{"compound": "Mg2CdZnS4", "space_group": "R3m", "method": "SG4", "formation energy [eV atom⁻¹]": -0.95}
{"compound": "NbRh2", "space_group": "#65", "method": "LDA", "remark": "doubtful: it includes the strain energy of another functional's geometry", "formation energy [eV atom⁻¹]": -0.51}
{"compound": "YSc3Ag6", "space_group": "Amm2", "method": "r²SCAN", "formation energy [eV atom⁻¹]": -0.27}
{"compound": "TiVRu2Si4", "space_group": "#123", "method": "r²SCAN", "formation energy [eV atom⁻¹]": -0.43}
{"compound": "ordered Zn0.5Cd0.5HOCl", "space_group": "#156", "method": "r2SCAN+D4", "formation energy [eV atom⁻¹]": -1.31}
{"compound": "KTlPb2Br6", "space_group": "#146", "method": "PET-MAD-S 1.6 (machine-learned potential)", "formation energy [eV atom⁻¹]": -1.36}
{"compound": "ordered ZnSe0.25S0.5Te0.25", "space_group": "#82", "method": "GGA-PBEsol", "formation energy [eV atom⁻¹]": -0.66}
{"compound": "MoCo2B2", "space_group": "#139", "method": "WC", "formation energy [eV atom⁻¹]": -0.36}
{"compound": "In2O3 (diindium trioxide)", "space_group": "#194", "method": "BLYP", "formation energy [eV atom⁻¹]": -1.59, "measured": "In2O3 (Ia-3): formation enthalpy = -925.8 kJ/mol (298 K, Kubaschewski thermochemical tables)"}
{"compound": "AgCuAl2S4", "space_group": "#121", "method": "LDA", "formation energy [eV atom⁻¹]": -0.90}
{"compound": "Ba2SnPb3O6", "space_group": "#1", "method": "BEEF-vdW", "formation energy [eV atom⁻¹]": -1.78}
{"compound": "CrGe2", "space_group": "I4/mmm", "method": "r²SCAN", "formation energy [eV atom⁻¹]": 0.21}
{"compound": "In6GaP4As3", "space_group": "#160", "method": "r²SCAN", "formation energy [eV atom⁻¹]": -0.38}
{"compound": "Hf2Ta2C3N", "space_group": "#47", "method": "MS-PBEl", "formation energy [eV atom⁻¹]": -0.93}
{"compound": "MgSO4 (anhydrous magnesium sulfate)", "space_group": "#82", "method": "MS0", "formation energy [eV atom⁻¹]": -2.09, "measured": "MgSO4 (orthorhombic): formation enthalpy = -1284.9 kJ/mol (298 K)"}
{"compound": "GaB2N2P", "space_group": "#119", "method": "PBEsol+D3(BJ)", "remark": "doubtful: it includes the strain energy of another functional's geometry", "formation energy [eV atom⁻¹]": -0.38}
{"compound": "HfGe", "space_group": "#63", "method": "AM05", "formation energy [eV atom⁻¹]": -0.72}
{"compound": "MnFe2Al", "space_group": "Fm-3m", "method": "PET-OMat-S (machine-learned potential)", "remark": "not the ground state", "formation energy [eV atom⁻¹]": -0.21}
{"compound": "TaNi2Cu", "space_group": "#119", "method": "GGA-PBEsol", "formation energy [eV atom⁻¹]": -0.17}
{"compound": "In4GaAs5", "space_group": "Imm2", "method": "PET-OMat-S (machine-learned potential)", "formation energy [eV atom⁻¹]": -0.25}
{"compound": "Zr2ZnAl", "space_group": "P4/mmm", "method": "optPBE-vdW", "formation energy [eV atom⁻¹]": -0.36}
{"compound": "Mg2HgPb", "space_group": "#225", "method": "PET-MAD-S 1.6 (machine-learned potential)", "formation energy [eV atom⁻¹]": -0.10}
{"compound": "PbZn4SeTe4", "space_group": "#139", "method": "GGA-PBEsol", "formation energy [eV atom⁻¹]": -0.20}
{"compound": "Mg2Y3Sc", "space_group": "#123", "method": "r²SCAN", "formation energy [eV atom⁻¹]": -0.06}